Calculated properties

crystal & symmetry & case & theory & remark & cell volume per atom [Å3/atom] & measured \\
\hline
Pb$_2$FeTaO$_6$ & P4/mmm & - & mBEEF & not the ground state & 12.9 & - \\
SrZrSbPO$_8$ & Cm & - & r2SCAN meta-GGA & - & 15.0 & - \\
Ag4Cu3Al & I4/mmm & +2.4% uniaxial strain along [001] & r2SCAN meta-GGA & - & 14.9 & - \\
ZrSiS$_4$ & I4$_1$/amd & under an applied pressure of 4 GPa & PET-OMat-S (machine-learned potential) & - & 20.6 & - \\
MgHg2Zn2Te5 & R3m & R3m order with 43% unlike pairs & DFT (PBEsol) & - & 31.6 & - \\
MgScAl$_6$ & P4/mmm & - & DFT (PBEsol) & - & 17.2 & - \\
Co6PtPd & P4/mmm & +1.2% uniaxial strain along [110] & MACE-MPA-0 (machine-learned potential) & - & 12.3 & - \\
In$_5$Ga$_3$Te$_4$Se$_4$ & P3m1 & under an applied pressure of 4 GPa & rev-vdW-DF2 & - & 27.7 & - \\
Hg$_2$Mg$_3$S$_4$Se & R3m & - & r2SCAN meta-GGA & - & 24.7 & - \\
WCo$_4$Al$_3$ & I4/mmm & - & EAM (force field) & - & 13.5 & - \\
WOBr$_2$I$_2$ & P$\bar{1}$ & P$\bar{1}$ configuration, 57% heteroatomic pairs & r2SCAN+rVV10 & - & 28.9 & - \\
AgC$_2$S$_2$O$_6$F$_6$ & P$\bar{1}$ & - & r2SCAN+D3(BJ) & - & 13.2 & volume 13.86 Å³/atom (293 K, diffraction) \\
GaAl3AsSb3 & P3m1 & +2% biaxial strain in the (10-10) plane & PET-OMAD-S (machine-learned potential) & - & 28.3 & - \\
C$_8$H$_6$Se$_2$ & P2$_1$/c & - & HSE06+D3 & - & 12.7 & - \\
CdBi$_2$S$_4$ & R$\bar{3}$m & -1.5% strain applied along the [1$\bar{1}$00] axis & PBEsol+D3(BJ) & - & 22.6 & - \\
MgCrO$_3$ & Cmcm & - & DFT (PBEsol) & - & 13.7 & - \\